DFT results

compound, symmetry, method, remark, ΔEf [eV atom⁻¹], measured
Zr2ThO6, P-31m, r²SCAN, -, -3.77, -
PtZrSi, Pnma, PET-OMAD-S (machine-learned potential), -, -1.24, -
AlGaP2, Cm, PBEsol, -, -0.48, -
Mg4SSe2Te, Pmm2, PBEsol, -, -1.14, -
Cr2Ho2O7, I41/a, PBE+U, -, -2.98, -
Al6N3P2As, P3m1, TPSS, doubtful: it includes the strain energy of another functional's geometry, -0.67, -
wolframite-type VInO4, P2/c, PBEsol, -, -2.08, -
Pb5STe4, C2/m, PBEsol, -, -0.41, -
HgCdMgS3, P3m1, PET-OMAD-S (machine-learned potential), -, -0.74, -
Cu3Ni, Fm-3m, LDA, -, 0.05, -
MgSiAs2, R-3m, PET-MAD-S 1.6 (machine-learned potential), -, -0.16, -
SnNbCa2O6, I4/m, PBEsol, -, -2.55, -
TiGeO4, P-421m, PBEsol, doubtful: it includes the strain energy of another functional's geometry, -2.38, -
SnGeSiN4, Pm, PBEsol, doubtful, -0.30, -
Ni2Mo, I4/mmm, PET-OMat-S (machine-learned potential), -, 0.00, -
Cu2SnSiO6, R3, PBEsol, -, -1.45, -
rutile TiO2, P42/mnm, r²SCAN, doubtful: it includes the strain energy of another functional's geometry, -3.29, "formation enthalpy -943.9 kJ/mol (298 K, CODATA review of thermochemical data)"
tetragonal rutile VO2, -, PBE, -, -2.29, formation enthalpy -713 kJ/mol (tetragonal)
LaMnAsBi, I4/mmm, vdW-DF-C09, doubtful: it includes the strain energy of another functional's geometry, -0.59, -
PdTiGe2, Pmn21, AM05, -, -0.46, -
Cd4GeS3Te2, I4mm, TPSS, doubtful: it includes the strain energy of another functional's geometry, -0.32, -
InAgO, Cmme, PBE, doubtful: it includes the strain energy of another functional's geometry, -0.29, -
SnSiO4, P21, TPSS, doubtful: it includes the strain energy of another functional's geometry, -2.14, -
Hf3GeO8, P-4m2, SCAN, doubtful: it includes the strain energy of another functional's geometry, -3.23, -
GeSc2S2Te2, R3m, LDA, -, -0.57, -
KO4I, I41/a, MACE-MPA-0 (machine-learned potential), -, -0.93, "formation enthalpy -467.2 kJ/mol, or -0.807 eV/atom (298 K)"
PbGe7, P3m1, PBE, -, 0.11, -
L12 GaPt3, Pm-3m, AM05, doubtful: it includes the strain energy of another functional's geometry, -0.46, "formation enthalpy -165 kJ/mol (powder, direct synthesis calorimetry at 1373 K)"
WRuO5, P4/nmm, vdW-DF-C09, doubtful: it includes the strain energy of another functional's geometry, -1.52, -
Ga3AsSb2, P3m1, LAK, doubtful: it includes the strain energy of another functional's geometry, -0.32, -
AlInSe3, P63/mmc, r²SCAN, doubtful: it includes the strain energy of another functional's geometry, -0.71, -
Al2In5NAs6, Imm2, PET-OMAD-S+D3(BJ) (machine-learned potential), -, -0.11, -